Hf<sub>2</sub>ZrCrN<sub>4</sub> [No. 47] by GGA-PBEsol => formation energy per atom -1.52 eV/atom
MnAs<sub>2</sub>O<sub>6</sub> [No. 162], spins up-up-down by r²SCAN => net magnetization 0.19 μB per atom
CaIn<sub>2</sub>Bi [No. 123] by AM05 => DOS near E<sub>F</sub> (about ±0.2 eV) 0.444 states/eV per atom
Ga<sub>3</sub>BiTe<sub>2</sub> [No. 139] by GGA-PBEsol => atomic volume 24.8 A^3/atom
C<sub>6</sub>H<sub>5</sub>NO<sub>3</sub> [No. 11], at 1 GPa by r²SCAN0 => computed minimum direct band gap 4.870 eV
Mo<sub>3</sub>Rh<sub>4</sub>Ir [No. 35] by OFR2 => DOS near E<sub>F</sub> (about ±0.2 eV) 0.945 states/eV per atom
PtGe<sub>3</sub>Ni<sub>2</sub>Si<sub>3</sub> [No. 38] by r²SCAN => longest Ni–X distance (X = first-shell neighbor) 2.780 Å
dichromium boride [No. 140], at 1.5 GPa by GGA-PBEsol => DOS near E<sub>F</sub> (about ±0.2 eV) 0.857 states/eV per atom
AlSr<sub>2</sub>NbO<sub>6</sub> [No. 139], P4/mmm order with 100% unlike pairs by HSE06@PBE => computed E<sub>gap</sub> 4.96 eV
C5H5BrClN [Pca21], at 1.5 GPa by rVV10 => atomic volume 11.4 A^3/atom; vs experimental value: C5H5BrClN (Pca21) at ambient pressure: volume = 12.89 Å³/atom (297 K, diffraction)
Pb<sub>7</sub>SnSe<sub>8</sub> [No. 225], +1% biaxial strain in the (001) plane by PBEsol0 => computed E<sub>gap</sub> 0.91 eV
Cd<sub>5</sub>Sn<sub>3</sub> [No. 123] by GGA-PBEsol => DOS near E<sub>F</sub> (about ±0.2 eV) 0.401 states/eV per atom
La2Ti2HfZrPt4 [C222] by r²SCAN => formation energy per atom -0.96 eV/atom
Ga<sub>4</sub>NP<sub>2</sub>As [No. 8], -1.5% uniaxial strain along [001] by r²SCAN => a 12.35 Å, lattice parameter b 3.754 Å, unit-cell edge length c 6.370 Å, theoretical density 4.921 g/cc, mean NN distance 2.170 Å, shortest N–neighbor distance in the first coordination shell 1.974 Å
C<sub>2</sub>H<sub>6</sub>Hg [No. 14], at 1 GPa by HSE06+D3 => electron effective mass 0.92 m_e
copper(II) chloride, 2D sheet, -1.2% uniaxial strain in its plane, at right angles to a shortest lattice vector by GGA-PBEsol => ionisation energy 6.43 eV
IrCu<sub>4</sub>Ag [No. 156], +2% uniaxial strain along [11-20] by HISS => computed E<sub>gap</sub> 0.00 eV
MgCd<sub>2</sub>Zn<sub>4</sub>Te<sub>7</sub> [No. 160], +1.5% biaxial strain in the (0001) plane by GGA-PBEsol => directionally averaged hole effective mass (harmonic mean) 0.224 m_e, strain energy 3.223 meV atom⁻¹, avg. in-plane stress (+ = tension) 1.188 GPa
UFeGa<sub>5</sub> [No. 123], +3% uniaxial strain along [110] by GGA-PBEsol (remark: doubtful) => DOS near E<sub>F</sub> (about ±0.2 eV) 0.880 states/eV per atom, spin polarisation near the Fermi level 6.63 %, largest atomic spin magnetic moment 1.282 μ_B, strain energy 6.786 meV atom⁻¹, σ<sub>uniaxial</sub> (tensile > 0) 4.159 GPa
Sn<sub>7</sub>Ge<sub>7</sub>Si<sub>2</sub> [No. 156], -2% biaxial strain in the (10-10) plane by r²SCAN => atomic volume 26.8 A^3/atom
Hf<sub>4</sub>Fe<sub>4</sub>Ir<sub>2</sub>Rh<sub>2</sub>AlIn<sub>3</sub> [No. 42] by HSE (remark: doubtful) => computed minimum direct band gap 0.640 eV
InGaS<sub>3</sub> [No. 169], -4.5% uniaxial strain along [0001] by TASK (remark: doubtful: the k-points may have missed a band edge, or a crossing of bands) => computed E<sub>gap</sub> 3.47 eV; vs experimental value: unstrained InGaS3 (P61): band gap = 2.73 eV (imaging spectroscopic ellipsometry)
BaScO6I [P312] by SevenNet-0 (machine-learned potential) => C44 28.52 GPa, ν (Hill average) 0.305, isotropic aggregate V<sub>P</sub> 4.871 km/s, isotropic aggregate V<sub>S</sub> 2.579 km/s, elastic-constant Debye temperature T<sub>D</sub> 338.5 K
SnPt<sub>2</sub>S<sub>4</sub>Se<sub>2</sub> [No. 156], +0.75% biaxial strain in the (0001) plane by HSE06+D3 => perpendicular strain ε<sub>⊥</sub> along the (0001) normal -1.253 %